DFT results

SnGeSb in P-3m1, trigonal
functional: PET-MAD-S 1.6 (machine-learned potential)
bulk elastic modulus: 19 GPa

HfNb2P in Cmcm, orthorhombic, pressurized to 15 GPa
functional: DFT-r2SCAN
V/N: 16.2 Å^3/atom

C12H14N4O6Hg in P-1
functional: HSE06+D3(BJ)
remark: doubtful: it includes the strain energy of another functional's geometry
formation energy from the elements: -0.36 eV atom⁻¹

Al5N3As2 in Cm, monoclinic
functional: DFT (LDA)
average DOS within approximately ±0.2 eV of the Fermi level: 0.068 states/eV per atom

In6AlSb7 in R3m
functional: SevenNet-0 (machine-learned potential)
lowest Γ-point phonon frequency excluding acoustic modes (imaginary reported as negative): 17.86 cm^-1

L21 TaCo2Al, +1% biaxial (001) strain at constant perpendicular cell length
functional: MVS
net magnetic moment μ: 0.50 μB/atom
lab value: unstrained TaCo2Al (Fm-3m): saturation moment per atom = 0.375 μB

In3Al2BP6 in P3m1, trigonal
functional: r²SCAN0
calculated bandgap energy: 1.40 eV

C12H10Cl2HgN2O4 in P-1, -1.5% biaxial strain in the (001) plane
functional: HSE06+D3
conduction-band effective mass: 4.53 mₑ